When ThCr2Si2-type SrCo₂Si₂ is calculated with HSE06, the volume is 16.3 Å³ per atom.
When GaSbO4 [P21/c] is calculated with HSE06, the energy of formation is -1.64 eV per atom.
When Ni2InSb [P-6m2] is calculated with PET-OMat-S (machine-learned potential), the volume is 17.4 Å³ per atom.
We ran r2SCAN on YScCdAg [No. 99] and found that its density of states within about 0.2 eV of the Fermi level is 0.739 states/eV per atom, its mean Fermi velocity is 3.846 10⁵ m/s, its Drude plasma energy (mean over directions) is 3.971 eV, its Drude plasma energy (in the basal plane) is 4.538 eV, its Drude plasma energy (along c) is 2.475 eV and its resistivity times mean free path, ρλ (mean over directions) is 14.39 10⁻¹⁶ Ω m².
When B19 TiAu [Pmma] (-2% biaxial strain in the (100) plane) is calculated with LDA, the density of states within about 0.2 eV of the Fermi level is 1.203 states/eV per atom, the mean Fermi velocity is 2.702 10⁵ m/s and the largest spin moment on one atom is 0.000 μB. Experimentally, TiAu (Pmma) has an ordered moment of 0.15 μB (for Ti, at 2 K, by neutron diffraction, on a polycrystal).
When CaBi₂O₄ [No. 12] is calculated with HSE06+D3(BJ), the calculated band gap is 3.72 eV.
When ScAl₂B₂N₅ [No. 44] is calculated with PBEsol, the lowest optical phonon at the zone centre (negative if imaginary) is 120.1 cm⁻¹, the mean electronic relative permittivity is 5.952 and the long-wavelength refractive index (mean over directions) is 2.440.
We ran AM05 on Na₃Ba₂CaP₂Sb [No. 38] and found that its energy of formation is -0.75 eV per atom.
When CsIBr₂ [No. 194] is calculated with PBEsol, the mean electronic relative permittivity is 2.709, the long-wavelength refractive index (mean over directions) is 1.646 and the birefringence (extraordinary less ordinary index) is 0.505.
When Sc₃Ir₂Ag [No. 65] is calculated with MACE-MPA-0 (machine-learned potential), the volume is 17.7 Å³ per atom.
When Ba2TiSnS6 [Fm-3m] is calculated with v2-sregTM, the density of states within about 0.2 eV of the Fermi level is 0.183 states/eV per atom.
We ran AM05 on Mg₄ZnS₅ [No. 166] and found that its mean electron mass is 0.35 electron masses.